crystal; space group; system; theory; remark; result; experimental value
full-Heusler TiFe2Sn; -; -; DFT-PBE; -; N(E) within ~0.4 eV of EF 0.411 states/eV per atom; -
HfZrSi2; Pmn21, orthorhombic; -; PET-OMAD-S (machine-learned potential); -; bulk modulus B0 140 GPa; -
CoNi3GeSi3; Pm; -; DFT (r2SCAN); doubtful: it includes the strain energy of another functional's geometry; ΔEf -0.41 eV atom⁻¹; -
In4AlPAs4; Cm, monoclinic; neutral In vacancy (VIn) (site 3 of 4), 30-atom cell; WC; doubtful: the moment doesn't fit the electron count, so bands are partly filled on this k-mesh; "net μ_spin per cell 0.697 Bohr magnetons; highest spin moment of any atom 0.220 Bohr magnetons"; -
Sc2GaN3(10-10) slab; P-3m1, trigonal; 8.1 Å film; DFT-PBEsol; -; ionisation energy 4.25 eV; -
Cs2GeCS(11-20) slab; P-6m2, hexagonal; 3.6 Å film; DFT-PBEsol; doubtful: the cells may differ in a second way, such as a distortion that only some of them made, so their differences needn't come from the stated change; "avg. NN distance rNN 2.726 Å; film thickness measured between the outermost atomic centers 2.839 Å; shortest interatomic contact 1.786 Å"; -
Ni3Fe; Pmmn; (100) surface, 4.0 Å film; DFT-PBEsol; -; net magnetic moment μ 1.19 Bohr magnetons per atom; -
CoRu7Ge4Si4; P1, triclinic; close pair; DFT (r2SCAN); doubtful: the moment doesn't fit the electron count, so bands are partly filled on this k-mesh; "net μ_spin per cell 2.226 Bohr magnetons; highest spin moment of any atom 1.221 Bohr magnetons"; -
rock-salt ZrN; Fm-3m; (001) surface, 6.9 Å film; DFT (LDA); doubtful: it includes the strain energy of another functional's geometry; surface energy γ 1.81 J/m²; -
InAl5N6; P3m1; Si substituting for N (site 6 of 6), 1 in 24; PBEsol+D3; doubtful: it includes the strain energy of another functional's geometry; substitution energy E_sub 5.49 eV; -
Li2AuAlAs2; R3m; neutral Au-on-Al antisite, 24-atom cell; revPBE+D3(BJ); -; N(E) within ~0.4 eV of EF 0.180 states/eV per atom; -
Hf2ZrTiO8; I-4, tetragonal; -; DFT-PBEsol; -; "lattice constant a 4.999 Å; unit-cell edge length c 10.32 Å; D_calc 8.039 g/cm3; avg. NN distance rNN 1.972 Å; mean separation ⟨d⟩ between hafnium and its 4 closest neighbors 2.103 Å"; -
GeSn3; P2/m, monoclinic; Ga-on-Sn substitution (GaSn) (next to 1 Ge and 3 Sn), 8.33% Ga; DFT-PBEsol; -; N(E) within ~0.4 eV of EF 0.183 states/eV per atom; -
Au; -; (111)-oriented slab, about 12 Å thick, with Ni for the outermost Au; DFT (LDA); -; computed band gap Eg 0.00 eV; -
HfTi3; -; (0001) film, about 9 Å thick, with Al for the outermost Hf; DFT-PBEsol; -; vacuum work function 4.30 eV; -
low quartz (SiO2); -; (0001) surface plane, 9.2 Å film; PBE+D3; doubtful: it includes the strain energy of another functional's geometry; surface energy γ 2.24 J/m²; SiO2 (quartz, P3121): mean surface energy = 0.78 J/m² (powder)
gamma-GaSe; -; 2D form, 2 layers; r2SCAN+D4; -; energy of cleavage 0.24 J/m²; -
MoN; P63/mmc, hexagonal; neutral N vacancy (VN), under -0.8% of biaxial strain in the (0001) plane, 32-atom cell; DFT-PBEsol; -; N(E) within ~0.4 eV of EF 0.414 states/eV per atom; -
tetragonal HfO2(100) slab; -; 9.0 Å film; HSE06@PBE; -; computed band gap Eg 4.76 eV; bulk HfO2 (amorphous): band gap = 5.7 eV (electron energy loss spectroscopy)
CrB-type ScSi; -; -; PET-OMAD-S (machine-learned potential); -; ΔEf -0.91 eV atom⁻¹; -
tetragonal CsAuBr3; -; -; DFT-PBE; -; "lattice constant a 7.935 Å; unit-cell edge length c 11.81 Å"; a = 7.759, c = 11.308 Å (tetragonal distorted perovskite, powder X-ray diffraction)
zinc blende BP(110) slab; -; 6.4 Å film; HSE06@PBE; -; ionisation energy 6.22 eV; -
ZrSnSe4; P2/m, monoclinic; -; DFT (LDA); -; N(E) within ~0.4 eV of EF 0.275 states/eV per atom; -
rock salt ScS(110) slab; -; 10.9 Å film; DFT-PBEsol; -; computed band gap Eg 0.00 eV; bulk ScS (Fm-3m): band gap = 0 eV (metallic, no gap)